Calculated properties

With r2SCAN+rVV10, we obtain for a nickel-for-cobalt substitution in orthorhombic LaCoC2 in Amm2, orthorhombic (1 out of 8) a DOS within ~0.4 eV of EF of 0.349 states/eV per atom.

With HSE, we obtain for the (0 0 1) face of tetragonal Zr4TaN4 in I4/m, tetragonal (thickness t = 4.6 Å) a DOS within ~0.2 eV of EF of 0.354 states/eV per atom.

With rev-vdW-DF2, we obtain for a neutral Cu interstitial in TaMo3S3Se5 in P3m1 (36-atom cell) a maximum displacement of a host atom from its unrelaxed position of 0.115 Å.

Calculations on monoclinic HfTiSnSe3S3 in Cm, monoclinic with r2SCAN+D3(BJ) (remark: doubtful) yield a conduction-band effective mass of 0.69 m_e.

With GGA-PBEsol, we obtain for Y5FeTe4 in I4/m a calculated band gap of 0.00 eV.

Calculations on orthorhombic LaLuS3 in Pnma, orthorhombic with GGA-PBEsol yield a directional harmonic mean hole mass ⟨1/mh*⟩⁻¹ of 0.466 m_e.

Calculations on the (1 0 0) face of tetragonal TaNb2CrN2 in P4/nmm, tetragonal (thickness t = 7.6 Å) with r²SCAN (remark: doubtful) yield a DOS within ~0.2 eV of EF of 0.526 states/eV per atom, a degree of spin polarisation around EF of 7.99 % and a highest spin moment of any atom of 2.915 μB.

Calculations on the (0 1 0) face of orthorhombic cesium tribromide in Pnma, orthorhombic (thickness t = 16.4 Å) with SevenNet-0 (machine-learned potential) yield a surface energy per unit area of 0.04 J/m2.

With HSE, we obtain for a bismuth-for-tellurium substitution in trigonal HgZn3Se3Te in P3m1, trigonal (1 out of 4) a calculated energy separation between the highest filled and lowest empty states of 0.000 eV.

Calculations on a phosphorus-for-carbon substitution (next to 3 Hf and 3 Zr) in rhombohedral Hf2Zr3C2N3 in R3m, rhombohedral (1 out of 8) with LDA (remark: doubtful: it includes the strain energy of another functional's geometry) yield an energy of substitution of 1.04 eV.

With LDA, we obtain for tetragonal LaAg8Zn4 in I4/mmm, tetragonal a DOS within ~0.4 eV of EF of 0.421 states/eV per atom.

Calculations on Hf2Zr10AlGaSb4 in Imm2 with r2SCAN+D3(BJ)-ATM yield a volume of 21.8 Å3/atom.

Calculations on the (100) surface of AuIn8 in I4/mmm (9.8 Å film) with HSE (remark: doubtful: it includes the strain energy of another functional's geometry) yield a surface energy per unit area of 0.35 J/m2.

With vdW-DF, we obtain for the (0 1 0) face of monoclinic Ga2AlNAs2 in Cm, monoclinic (thickness t = 5.6 Å) a CBM depth below vacuum of 4.39 eV.

Calculations on Sc3NiGa3Si2 in P31m with GGA-PBEsol yield a DOS within ~0.4 eV of EF of 0.438 states/eV per atom.

With HSE, we obtain for N substituting for C in Mg2Sc6C in Fm-3m (1 in 4) an energy of substitution of -1.96 eV.

Calculations on hexagonal NbMoN2 in P63/mmc, hexagonal with HSE (remark: doubtful: it includes the strain energy of another functional's geometry) yield a ΔHf of -0.86 eV per atom.

Calculations on rhombohedral YLuO3 in R3c, rhombohedral with SevenNet-0+D3(BJ) (machine-learned potential) yield a Voigt–Reuss–Hill shear modulus of 63.22 GPa, an isotropic Young's modulus in the Voigt–Reuss–Hill (VRH) scheme of 166.0 GPa, a single-crystal elastic constant C11 of 264.6 GPa, a single-crystal elastic constant C12 of 138.0 GPa, a single-crystal elastic constant C13 of 101.7 GPa and a single-crystal elastic constant C33 of 170.6 GPa.

Calculations on a neutral yttrium vacancy defect in tetragonal yttrium fluoroselenide in P4/nmm, tetragonal (24-site supercell) with r²SCAN (remark: doubtful: the result may have an error that comes from the set-up or the analysis) yield an average outward breathing displacement of the defect's nearest neighbours of 0.233 Å.

Calculations on a neutral Ru vacancy in NbRu2Fe in P4/mmm (32-atom cell, from the pure elements) with r²SCAN yield a formation energy of 2.01 eV.

With r²SCAN, we obtain for a bismuth-for-calcium substitution in orthorhombic potassium calcium chloride in Cmcm, orthorhombic (1 out of 6) an energy of substitution of 6.36 eV.

Calculations on a nickel-for-copper substitution (next to 4 Au, 4 Cu and 4 Zn) in orthorhombic Au2Cu3Zn3 in Pmmm, orthorhombic (1 out of 12) with r²SCAN yield an energy of substitution of 0.10 eV.

With HSE03, we obtain for a neutral Ti-on-Zr antisite in ZrTiPd2Cu2Al2 in P-4m2 (32-atom cell) a DOS within ~0.4 eV of EF of 0.376 states/eV per atom.

Calculations on CaMnF6 in P312 with HSE yield a calculated largest spacing between adjacent energy levels near the Fermi level of 5.393 eV, a calculated energy separation between the highest filled and lowest empty states of 5.393 eV and a highest spin moment of any atom of 2.872 μB.

Calculations on an aluminum-for-indium substitution (site 3 of 3) in orthorhombic Sc3In5 in Cmmm, orthorhombic (1 out of 20) with GGA-PBEsol yield a DOS within ~0.4 eV of EF of 0.629 states/eV per atom.

Experiment gives Co2B (I4/mcm) an ordered moment of 0.76 μB (tetragonal I4/mcm, for Co, magnetization). Calculations on tetragonal dicobalt boride in I4/mcm, tetragonal with r2SCAN+rVV10 yield a DOS within ~0.4 eV of EF of 0.644 states/eV per atom, a degree of spin polarisation around EF of -60.41 % and a highest spin moment of any atom of 1.444 μB.

With GGA-PBEsol, we obtain for LuPdPb in P-62m a DOS within ~0.4 eV of EF of 0.358 states/eV per atom.

Calculations on the (0 0 1) face of orthorhombic CaPtGa2 in Cmcm, orthorhombic (thickness t = 13.8 Å) with HSE yield an E_vac − EF of 4.10 eV.

Calculations on the (1 0 0) face of tetragonal CaRh2GaGe in P4/nmm, tetragonal (thickness t = 4.1 Å) with r²SCAN yield a calculated band gap of 0.00 eV.

Calculations on a neutral germanium vacancy defect (site 4 of 8) in monoclinic Ge8SSe3Te4 in Pm, monoclinic (32-atom supercell, referenced to the pure elements) with HSE (remark: doubtful: it includes the strain energy of another functional's geometry) yield a formation energy of 0.68 eV.

Calculations on neutral argon at an interstitial site in trigonal BaIrAlO6 in P312, trigonal (54-atom supercell, referenced to the pure elements) with AM05 (remark: doubtful: it includes the strain energy of another functional's geometry) yield a formation energy of 2.13 eV.

Calculations on a lead-for-bismuth substitution in tetragonal LaBiO2Te in I4mm, tetragonal (1 out of 5) with HSE yield a calculated largest spacing between adjacent energy levels near the Fermi level of 1.613 eV and a calculated energy separation between the highest filled and lowest empty states of 0.000 eV.